First-principles data

According to PBE, orthorhombic TiNiSi [Pnma] (+1% biaxial strain in the (001) plane) has a volume of 13.4 Å³/atom. Experimentally, unstrained TiNiSi (Pnma) has a volume of 13.19 Å³/atom (diffraction).
At the PET-OMat-S (machine-learned potential) level, Y2GeSnO7 [Cm] shows a volume of 15.3 Å³/atom.
According to PBE, Ge2SiN4 [R3m] has a lattice constant a of 5.756 Å, a lattice constant c of 14.09 Å, a density of 5.654 g/cm³, a mean distance to the nearest neighbour of 1.881 Å, a shortest distance from Si to its first shell of neighbours of 1.802 Å and a longest distance from Si to its first shell of neighbours of 1.955 Å.
At the MACE-MPA-0 (machine-learned potential) level, W3NbCN3 [Cm] (remark: without LO-TO splitting) shows a top optical phonon of 516 cm-1.
At the rev-vdW-DF2 level, ordered GeS0.25Se0.75 [Pm] (ε_[010] = +0.5%, uniaxial) shows a lattice constant a of 4.349 Å, a lattice constant b of 3.863 Å, a lattice constant c of 10.94 Å, a density of 5.056 g/cm³, a mean distance to the nearest neighbour of 2.540 Å and a shortest distance from S to its first shell of neighbours of 2.431 Å.
According to PBE+D3(BJ), vanadium disulfide [R3m] has a density of states within about 0.2 eV of the Fermi level of 0.557 states/eV per atom, a mean Fermi velocity of 2.079 10⁵ m/s, a spin polarisation near the Fermi level of -39.52 %, a largest spin moment on one atom of 0.699 μB, a Drude plasma energy (mean over directions) of 2.280 eV and a Drude plasma energy (in the basal plane) of 2.554 eV.
At the RPBE level, AlGaInN3 [Imm2] (remark: doubtful) shows a mean electron mass of 0.26 m_e.
According to r²SCAN+rVV10, HfTa2NbC4 [Cmmm] (+3% uniaxial strain along [100]) has a volume of 11.6 Å³/atom.